Computed values

PET-OMat-S (machine-learned potential) gives Mo7Rh3 (P3m1) a volume of 15 A^3/atom.

DFT (r2SCAN) gives PbZnCu₂S₄ (I4̄) a volume of 21 A^3/atom.

PET-MAD-S 1.6 (machine-learned potential) gives GaCuPCl (R3m) (+3% [0001] uniaxial strain) a lowest q = 0 optical phonon frequency ν_opt (minus sign if imaginary) of 42.87 cm-1.

DFT (r2SCAN) predicts that TaHfC₂ (Pm) has a volume of 12 A^3/atom.

DFT (r2SCAN) predicts that MoTaSSe₃ (P3m1) has a density of states within about 0.2 eV of the Fermi energy of 0.415 states/eV per atom.

DFT (r2SCAN) predicts that SiGe (P-6m2) (remark: doubtful) has a static relative permittivity of 13.

SevenNet-l3i5 (machine-learned potential) predicts that Cd₆Te₅Se (P31m) (+2.4% (0001) biaxial strain, out-of-plane dimension fixed) has a strain energy E_s of 10.09 meV per atom and an avg. in-plane stress (+ = tension) of 1.807 GPa.

DFT (PBEsol) gives zincblende aluminium arsenide a volume of 23 A^3/atom. In the lab, AlAs (F-43m) shows a volume of 22.67 Å³/atom (diffraction).

DFT (r2SCAN) gives ordered CoGe₀.₂₅Si₀.₇₅ (R3) (+1% (0001) biaxial strain, out-of-plane dimension fixed) a ⟨d_NN⟩ of 2.317 Å, a d_min(Co–first shell) of 2.308 Å and a d_max from Co to its first coordination shell of 2.778 Å.

DFT (PBE) predicts that AuCu3OS (R3m) (on the lattice of AgCu3OS) has a C44 of 16.90 GPa, a ν_VRH of 0.399, a longitudinal sound velocity v_l (polycrystalline) of 3.220 km/s, a v_t (polycrystal) of 1.319 km/s and an elastic Debye temperature θ_D of 172.2 K.

DFT (PBEsol) predicts that SnMg₃O₄ (Cm) (constrained to the Mg₃ZnO₄ lattice) (remark: doubtful) has a hole eff. mass (directional harmonic avg.) of 3.977 m₀.

DFT (PBEsol) predicts that ZrCrCN (P4/mmm) (remark: not the ground state) has a ΔH_f of -0.6 eV/atom.

SCAN gives an ultrathin sheet of NbOBrI a theoretical VBM–CBM gap of 1.2 eV.

hybrid DFT (HSE06) predicts that an ultrathin sheet of MoTiSeTe₃ (remark: doubtful: this k-mesh is coarse for a metal) has a work function Φ of 5.1 eV.

Stillinger-Weber (force field) gives ZnHg₆S₇ (I4̄m2) (under 1 GPa pressure) a volume of 24 A^3/atom.

DFT (PBEsol) predicts that AlLiNa₂H₆ (Fm3̄m) (-2% [110] uniaxial strain) has a lowest q = 0 optical phonon frequency ν_opt (minus sign if imaginary) of -313.6 cm-1, a mean clamped-ion dielectric constant of 3.775 and a n_∞ (orientational average) of 1.943.